Calculated properties

Compound & Symmetry & System & observed & Theory & Result \\
\hline
intermetallic Nb2IrCo & P4/mmm, tetragonal & - & - & DFT-PBE & near-Fermi-level density of states (DOS, window half-width ≈ 0.4 eV) 1.018 states/eV per atom \\
Ta5NbN6 & Cm & at 20 GPa & - & DFT-r2SCAN & near-Fermi-level density of states (DOS, window half-width ≈ 0.4 eV) 0.091 states/eV per atom \\
cubic Mn3Ga & Fm-3m, cubic & spins ferromagnetic & Mn3Ga (I4/mmm): ordered moment 2 μB (powder, for Mn, neutron diffraction) & WC & near-Fermi-level density of states (DOS, window half-width ≈ 0.4 eV) 1.295 states/eV per atom; electron spin polarization in an energy window around EF 11.77 %; maximum site-projected spin moment 1.247 μ_B \\
Mg5CuO6 (magnesium copper oxide) & P2/m, monoclinic & - & - & DFT-PBE & near-Fermi-level density of states (DOS, window half-width ≈ 0.4 eV) 0.196 states/eV per atom; electron spin polarization in an energy window around EF -83.94 %; maximum site-projected spin moment 0.594 μ_B \\